- LiPdGa$_{2}$ [Fm-3m, cubic], biaxial ε$_{∥}$ = +1.6%, (001) plane: DFT (PBEsol) lowest Γ-point phonon frequency excluding acoustic modes (imaginary reported as negative) 141.2 1/cm
- SrLaSn2O6 [R32]: SevenNet-l3i5 (machine-learned potential) ΔH$_{f}$ -2.26 eV/atom
- HfMo$_{2}$N$_{3}$ [Cm, monoclinic]: DFT (PBEsol) ΔH$_{f}$ -0.92 eV/atom
- Ir$_{4}$GeSi$_{3}$ [Pm, monoclinic]: PET-OMat-S (machine-learned potential) V/N 14.9 A^3/atom
- ScAlO$_{3}$ (scandium aluminate) [C2/c, monoclinic], at a pressure of 4 GPa: DFT (PBE) V/N 9.5 A^3/atom; vs experiment: ScAlO3 (Pnma) at ambient pressure: volume 9.30 Å³/atom (diffraction)
- TiNbNi$_{4}$Al$_{2}$ [P4/mmm, tetragonal]: PET-OMat-S (machine-learned potential) V/N 13.1 A^3/atom
- Na6Cl5Br [Cmmm], -0.5% biaxial strain in the (010) plane: DFT (PBE) (remark: without LO-TO splitting) maximum zone-center phonon frequency (no LO-TO splitting) 198 1/cm
- Mo4Te3 [R-3m]: DFT (PBE) V/N 20.1 A^3/atom
- stannite copper zinc germanium selenide [I-42m, tetragonal]: DFT (r2SCAN) ΔH$_{f}$ -0.44 eV/atom
- CoNi$_{2}$Si$_{6}$ [Immm, orthorhombic], biaxial ε$_{∥}$ = -1.5%, (001) plane: DFT-LDA lattice constant a 3.704 Å, b-axis length 5.242 Å, cell length c 11.39 Å, calculated density 5.178 g cm⁻³, average nearest-neighbor distance ⟨d$_{NN}$⟩ 2.277 Å, minimum first-shell distance around Co 2.270 Å
- Ge2Sb2Se5 [Cm]: rVV10 (remark: doubtful: the gap is so narrow that the bands may be crossed or inverted) calculated smallest valence-to-conduction band gap at the same k-point 0.219 eV
- icosahedral boron arsenide (B$_{6}$As): DFT (PBE) V/N 9.3 A^3/atom
- Co$_{5}$Pd [R32, rhombohedral]: SCAN N(E) within ~0.2 eV of E$_{F}$ 0.708 states/eV per atom, degree of spin polarisation around E$_{F}$ -65.28 %, largest atomic spin magnetic moment 1.897 μ_B
- Sn6GeSi9 [R3m]: DFT (PBE) ΔH$_{f}$ 0.15 eV/atom
- TiNbO$_{4}$ [Cmmm, orthorhombic]: DFT (PBEsol) N(E) within ~0.2 eV of E$_{F}$ 0.562 states/eV per atom
- PdFe$_{2}$ [P-3m1, trigonal]: DFT (PBE) V/N 13.4 A^3/atom